Calculated properties

Crystal	Symmetry	Case	Theory	Theoretical E$_g$ [eV]	experiment
magnesium gallium sulfide MgGa$_2$S$_4$	I$\bar{4}$2m	-	r²SCAN+rVV10	2.6	-
indium tantalum oxide In$_3$TaO$_7$	C222$_1$	-	DFT (r2SCAN)	1.8	-
Sc4HfSiO4(AsO4)4	I41/a	-	DFT (r2SCAN)	4.7	-
LaAgTe2	R-3m	-	r²SCAN+rVV10	1.4	-
AlCaFeO5Sr	P212121	-	hybrid DFT (HSE06)	3.2	-
Fe2TiSi	Fm-3m	start: r²SCAN	GW (G0W0 from r²SCAN)	0.9	Fe2TiSi (full Heusler L2_1, Fm-3m): band gap = 0.4 eV (film, 300 K, optical absorption)
SiO2	Ia-3d	-	hybrid DFT (HSE06)	7.6	SiO2 (phase not stated): band gap = 8.8 eV
Hf$_2$O$_3$Te	Pcca	-	hybrid DFT (HSE06)	1.8	-
radium indium niobium oxide Ra$_2$InNbO$_6$	Fm$\bar{3}$m	-	hybrid DFT (HSE06)	5.1	-
CaAg$_2$SiS$_4$	I222	-	hybrid DFT (HSE06)	1.4	-
PbHf(BO$_3$)$_2$	R$\bar{3}$	-	DD-RSH-CAM with spin-orbit coupling	6.3	-
Na$_8$Au$_2$Te$_5$Cl$_{30}$	P$\bar{1}$	-	hybrid DFT (HSE06)	3.4	-